How well do first-principles methods describe Ti (P6/mmm)?

C13: calculated: PBEsol 58.3 GPa; PET-MAD-S 1.6 (machine-learned potential) 48.1 GPa; EAM (force field) 47.24 GPa; LDA 66.56 GPa; r2SCAN 52.48 GPa; GFN1-xTB (tight binding) 80.05 GPa; AM05 55.33 GPa; PW91 56.26 GPa; PET-OMAD-S (machine-learned potential) 45.07 GPa; PET-OMat-S (machine-learned potential) 29.14 GPa; MEAM (force field) 62.69 GPa; PBE 51.54 GPa | expt.: 60.8 GPa (300 K, measured polycrystal stiffness)
Lattice constant a: calculated: r2SCAN 4.568 Å; LDA 4.451 Å; PBEsol 4.514 Å; PBE 4.58 Å | expt.: 4.625 Å (ω); 4.613 Å (5.7 K, X-ray diffraction); 4.63 Å (ω)
Bulk modulus: calculated: spline MEAM (force field) 110.9 GPa; PBE 118.3 GPa; PET-MAD-S 1.6 (machine-learned potential) 103.5 GPa; LDA 126.8 GPa; r2SCAN 118.5 GPa; CHGNet 0.3.0 (machine-learned potential) 66.93 GPa; PBEsol 119.9 GPa; PET-OMat-S (machine-learned potential) 106 GPa; SevenNet-l3i5 (machine-learned potential) 93.03 GPa; AM05 117.9 GPa; MEAM (force field) 105.3 GPa; PW91 119.3 GPa; EAM (force field) 106.8 GPa; GFN1-xTB (tight binding) 142.6 GPa | expt.: 107 GPa (equation of state from high pressure-temperature diffraction); 111 GPa (polycrystal, resonant ultrasound)
Young's modulus: calculated: GFN1-xTB (tight binding) 111.3 GPa; PET-OMat-S (machine-learned potential) 157.6 GPa; SevenNet-l3i5 (machine-learned potential) 50.52 GPa; PBE 162.8 GPa; PET-OMAD-S (machine-learned potential) 132.6 GPa; EAM (force field) 87.98 GPa; r2SCAN 176.7 GPa; PBEsol 163.6 GPa; MEAM (force field) 94.19 GPa; LDA 155.9 GPa; PET-MAD-S 1.6 (machine-learned potential) 142.2 GPa; rev-vdW-DF2 152.5 GPa; AM05 165.4 GPa; PW91 160.6 GPa | expt.: 152 GPa (polycrystal, resonant ultrasound)
C44: calculated: PBEsol 56.23 GPa; MEAM (force field) 34.46 GPa; LDA 53.04 GPa; PET-OMat-S (machine-learned potential) 49.07 GPa; AM05 57.01 GPa; GFN1-xTB (tight binding) 21.52 GPa; PET-MAD-S 1.6 (machine-learned potential) 50.23 GPa; PBE 54.28 GPa; PW91 53.88 GPa; r2SCAN 64.55 GPa; PET-OMAD-S (machine-learned potential) 37.39 GPa; EAM (force field) 15.06 GPa | expt.: 70.5 GPa (300 K, measured polycrystal stiffness)